Simulation summary

Calculations on In3AlP4 (Pmmm, #47) with GGA-PBEsol yield a density of 5.197 g/cm^3, an average nearest-neighbor distance ⟨d_NN⟩ of 2.679 Å, a lattice parameter a of 3.680 Å, a lattice constant b of 3.819 Å, a c of 11.26 Å and an average distance from the P site to its 8 nearest neighbors of 2.762 Å.

Calculations on MnGa2O4 (Fd-3m, #227) with MACE-MPA-0+D3(BJ) (machine-learned potential) yield a lowest zone-center optical phonon frequency (negative if imaginary) of 120.2 cm-1.

Calculations on HfTi2SiO8 (Pmmm, #47) (at p = 7.5 GPa) with r²SCAN yield a lattice parameter a of 2.941 Å, a lattice constant b of 6.391 Å, a c of 6.436 Å, a density of 5.907 g/cm^3, an average nearest-neighbor distance ⟨d_NN⟩ of 1.884 Å and a d_min(Ti–first shell) of 1.877 Å.

With SevenNet-l3i5 (machine-learned potential), we obtain for LaYAl2O6 (Fm-3m, #225) an incompressibility of 199 GPa.

With PBE+D3(BJ), we obtain for CdI2-type PtSe2 (+2.4% equibiaxial strain in (0001)) a volume of 20 Å³ per atom. When unstrained PtSe2 (P-3m1) is measured, the volume is 20.18 Å³/atom (diffraction).

With r²SCAN, we obtain for Ge4ScBi3Te10 (Pm, #6) (+0.75% equibiaxial strain in (001)) a distance from Bi to its farthest first-shell neighbor of 3.637 Å and a relative change in the (001) interplanar spacing of -0.358 %.

Calculations on Al4B4N7As (Pmm2, #25) with MACE-MPA-0 (machine-learned potential) (remark: doubtful: it includes the strain energy of another functional's geometry) yield a formation energy per atom of -0.6 eV atom⁻¹.

With GGA-PBEsol, we obtain for Pt2Al9 (P21/c, #14) (ε_biax = +2.25% in the (001) plane, all other strains zero) (remark: doubtful) a ΔE vs. the undeformed cell of 14.62 meV per atom.